{"formula": "GaInAsSb", "sg": "P3m1", "xc": "HSE06", "remark": "doubtful: it includes the strain energy of another functional's geometry", "enthalpy of formation [eV per atom]": -0.29}
{"formula": "VCu2", "sg": "P6/mmm", "xc": "r2SCAN", "enthalpy of formation [eV per atom]": 0.07}
{"formula": "BaSrMgAs2", "sg": "Cmc21", "xc": "PBEsol", "enthalpy of formation [eV per atom]": -1.09}
{"formula": "HfTaPtSe6", "sg": "P3m1", "xc": "LDA", "remark": "doubtful: it includes the strain energy of another functional's geometry", "enthalpy of formation [eV per atom]": -0.81}
{"formula": "Ba3SrAsBiO", "sg": "Imm2", "xc": "PBEsol", "enthalpy of formation [eV per atom]": -1.56}
{"formula": "ZrNi2Cu", "sg": "I4/mmm", "xc": "LAK", "enthalpy of formation [eV per atom]": -0.21}
{"formula": "Nb2TiNi", "sg": "P4mm", "xc": "HSE06", "remark": "doubtful: it includes the strain energy of another functional's geometry", "enthalpy of formation [eV per atom]": -0.06}
{"formula": "YAlWO6", "sg": "P312", "xc": "LAK", "remark": "doubtful: it includes the strain energy of another functional's geometry", "enthalpy of formation [eV per atom]": -3.15}
{"formula": "TiNbC2", "sg": "R3m", "xc": "PET-OMat-S (machine-learned potential)", "enthalpy of formation [eV per atom]": -0.53}
{"formula": "Hf4Pt4ZnHg3", "sg": "P-1", "xc": "r2SCAN", "enthalpy of formation [eV per atom]": -0.73}
{"formula": "Sb4SSe5", "sg": "C2/m", "xc": "r²SCAN+D3(BJ)", "remark": "doubtful: it includes the strain energy of another functional's geometry", "enthalpy of formation [eV per atom]": -0.22}
{"formula": "ZrAg5Sb", "sg": "P4/mmm", "xc": "PBEsol", "enthalpy of formation [eV per atom]": 0.14}
{"formula": "YNiSi", "sg": "P-6m2", "xc": "RPA@r²SCAN", "remark": "doubtful: it includes the strain energy of another functional's geometry", "enthalpy of formation [eV per atom]": -0.79}
{"formula": "W2CSe2", "sg": "R-3m", "xc": "r²SCAN+D3(BJ)", "enthalpy of formation [eV per atom]": -0.22}
{"formula": "ZnAlAsSe", "sg": "R3m", "xc": "SevenNet-0+D3(BJ) (machine-learned potential)", "enthalpy of formation [eV per atom]": -0.55}
{"formula": "Nb2W3Mo4", "sg": "P-3m1", "xc": "r2SCAN", "enthalpy of formation [eV per atom]": -0.10}
{"formula": "LaRuIrP2", "sg": "I-4m2", "xc": "PET-OMAD-S (machine-learned potential)", "enthalpy of formation [eV per atom]": -1.04}
{"formula": "Ca4Au", "sg": "Pm-3m", "xc": "SCAN", "remark": "doubtful: it includes the strain energy of another functional's geometry", "enthalpy of formation [eV per atom]": -0.43}
{"formula": "GaAsO4 (gallium(III) arsenate)", "sg": "Cmmm", "xc": "r2SCAN", "enthalpy of formation [eV per atom]": -1.62, "measured": "GaAsO4 (P3121): formation enthalpy = -240.6 kcal/mol (298 K)"}
{"formula": "NbPt", "sg": "Pmma", "xc": "HSE06", "enthalpy of formation [eV per atom]": -0.75}
{"formula": "NaCdIrH6", "sg": "F-43m", "xc": "MACE-MPA-0 (machine-learned potential)", "enthalpy of formation [eV per atom]": -0.26}
{"formula": "Sc2Co2MnCuGe4", "sg": "C222", "xc": "MACE-MPA-0 (machine-learned potential)", "enthalpy of formation [eV per atom]": -0.44}
{"formula": "MgHgSi2Sb4", "sg": "I-4", "xc": "PBEsol", "enthalpy of formation [eV per atom]": 0.06}
{"formula": "RbMg4As3", "sg": "P4/mmm", "xc": "HSE06", "remark": "doubtful: it includes the strain energy of another functional's geometry", "enthalpy of formation [eV per atom]": -0.77}
{"formula": "Ta4CuAl3", "sg": "P3m1", "xc": "SevenNet-l3i5 (machine-learned potential)", "enthalpy of formation [eV per atom]": -0.04}
{"formula": "V3NbN4", "sg": "Pmm2", "xc": "HSE06", "remark": "doubtful: it includes the strain energy of another functional's geometry", "enthalpy of formation [eV per atom]": -1.26}
{"formula": "MgHfAsP", "sg": "P2/m", "xc": "r²SCAN+SOC", "enthalpy of formation [eV per atom]": -0.99}
{"formula": "Cd2SnGeAs4", "sg": "I-42m", "xc": "HSE06", "enthalpy of formation [eV per atom]": -0.14}
{"formula": "In2GaAlAs4", "sg": "I-4", "xc": "PBEsol", "enthalpy of formation [eV per atom]": -0.28}
{"formula": "NaCuAsO4", "sg": "I-4", "xc": "MACE-MPA-0 (machine-learned potential)", "enthalpy of formation [eV per atom]": -1.34}
{"formula": "NbNi3", "sg": "Pm-3m", "xc": "r2SCAN", "enthalpy of formation [eV per atom]": -0.11, "measured": "NbNi3 (Pmmn): formation enthalpy = -127.2 kJ/mol, or -0.3296 eV/atom (powder, calorimetry)"}
{"formula": "HfTiMoCu", "sg": "P4mm", "xc": "TM", "enthalpy of formation [eV per atom]": -0.11}